{"formula": "LiBa₂AgP₂", "sg": "P6̄m2", "xc": "mBJ", "hole mass (harmonic mean over directions) [m_e]": 0.239}
{"formula": "Rh₃Ag₂Sb", "sg": "P3̄m1", "case": "ε_biax = -1.2% in the (0001) plane", "xc": "HSE06 hybrid DFT", "calculated band gap [eV]": 0.0}
{"formula": "TiNb₂AlC₂", "sg": "P6₃/mmc", "xc": "HSE06 hybrid DFT", "density of states within about 0.4 eV of the Fermi level [states/eV per atom]": 0.245}
{"formula": "TiNbAu", "sg": "P4/nmm", "case": "uniaxial strain ε = +1.6% along [100]", "xc": "r2SCAN meta-GGA", "density of states within about 0.2 eV of the Fermi level [states/eV per atom]": 0.862, "energy relative to the unstrained cell [meV/atom]": 1.488, "uniaxial stress, positive in tension [GPa]": 1.973}
{"formula": "Nb₂Mn₃Sn", "sg": "R3̄m", "case": "keeping the Nb₂Mn₃Ge lattice", "xc": "HSE06 hybrid DFT", "calculated band gap [eV]": 0.0}
{"formula": "Mo₆IrCu", "sg": "Pm3̄", "xc": "DFT (PBEsol)", "volume [Å³ per atom]": 15}
{"formula": "TlPbGaF₆", "sg": "P3", "xc": "DFT (PBEsol)", "remark": "doubtful", "volume [Å³ per atom]": 16}
{"formula": "aluminum thiophosphate", "sg": "I4̄", "xc": "DFT (PBEsol)", "hole mass (harmonic mean over directions) [m_e]": 0.874, "shear modulus (Hill average) [GPa]": 16.35, "Young's modulus (Hill average) [GPa]": 40.21, "elastic constant C11 [GPa]": 46.30, "elastic constant C12 [GPa]": 1.49}
{"formula": "BaZn₂MgSi₂O₈", "sg": "P3̄", "xc": "rigid-ion Morse (force field)", "lowest optical phonon at the zone centre (negative if imaginary) [cm⁻¹]": 117.1}
{"formula": "BaAsPN4", "sg": "Cc", "xc": "HSE06+BSE", "binding energy of the lowest direct exciton [eV]": 0.583, "energy of the lowest bright exciton [eV]": 3.421, "refractive index at 589 nm with excitons": 2.251}
{"formula": "ordered Sn₀.₂Ge₀.₈S₀.₂Se₀.₈", "sg": "R3m", "case": "uniaxial strain ε = -2% along [0001]", "xc": "HSE06 hybrid DFT", "calculated smallest direct gap [eV]": 0.606, "energy relative to the unstrained cell [meV/atom]": 0.708, "uniaxial stress, positive in tension [GPa]": -0.497}
{"formula": "CdNbNi2", "sg": "P4/mmm", "xc": "DFT (PBEsol)", "elastic constant C33 [GPa]": 202.3, "elastic constant C44 [GPa]": 94.63, "Poisson's ratio (Hill average)": 0.345, "longitudinal speed of sound in a polycrystal [km/s]": 5.006, "transverse speed of sound in a polycrystal [km/s]": 2.437, "elastic Debye temperature [K]": 337.0}
{"formula": "Y2Ir2Cu", "sg": "Immm", "xc": "PET-OMat-S (machine-learned potential)", "lowest optical phonon at the zone centre (negative if imaginary) [cm⁻¹]": 90.45}
{"formula": "KTaAs₂", "sg": "I4̄2d", "case": "ε_biax = +0.8% in the (001) plane", "xc": "GW (G0W0@HSE06)", "calculated smallest direct gap [eV]": 1.282}
{"formula": "ordered HgTeSe₀.₅S₁.₅", "sg": "Cm", "xc": "r2SCAN+D3(BJ)", "calculated band gap [eV]": 0.7}
{"formula": "Y₃CuSnS₇", "sg": "P6₃", "xc": "r2SCAN meta-GGA", "remark": "without LO-TO splitting", "highest zone-center phonon frequency [cm⁻¹]": 388}
{"formula": "ZrTa₃C₄", "sg": "Pm3̄m", "xc": "HSE06 hybrid DFT", "formation energy [eV per atom]": -0.8}
{"formula": "ZnHfAs₂", "sg": "R3̄m", "xc": "SevenNet-l3i5 (machine-learned potential)", "shear modulus (Hill average) [GPa]": 15.00, "Young's modulus (Hill average) [GPa]": 42.57, "elastic constant C11 [GPa]": 113.4, "elastic constant C12 [GPa]": 60.29, "elastic constant C13 [GPa]": 78.24, "elastic constant C33 [GPa]": 148.8}
{"formula": "MgZn2SeTe2", "sg": "Imm2", "xc": "r2SCAN meta-GGA", "volume [Å³ per atom]": 28}
{"formula": "germanium dibromide", "sg": "P3̄m1", "experiment": "GeBr2 (P21/c): volume = 30.49 Å³/atom (diffraction)", "xc": "DFT-LDA", "volume [Å³ per atom]": 27}
{"formula": "ZrSn2Te6", "sg": "C2/m", "xc": "BEEF-vdW", "remark": "doubtful: it relaxed to a cell whose proportions differ from the given one's by over 8%", "volume [Å³ per atom]": 34}
{"formula": "ordered SrZn₀.₅Cd₀.₅OS", "sg": "Cm", "xc": "r2SCAN meta-GGA", "formation energy [eV per atom]": -2.0}
{"formula": "cobalt carbodiimide", "sg": "P6₃/mmc", "case": "ε_biax = -3% in the (0001) plane", "xc": "r2SCAN meta-GGA", "density of states within about 0.2 eV of the Fermi level [states/eV per atom]": 0.321, "energy relative to the unstrained cell [meV/atom]": 13.46, "mean in-plane stress, positive in tension [GPa]": -8.474}
{"formula": "TiNbGeC", "sg": "P3̄m1", "xc": "PET-OMat-S (machine-learned potential)", "elastic constant C44 [GPa]": 135.9, "Poisson's ratio (Hill average)": 0.254, "longitudinal speed of sound in a polycrystal [km/s]": 6.706, "transverse speed of sound in a polycrystal [km/s]": 3.849, "elastic Debye temperature [K]": 528.0}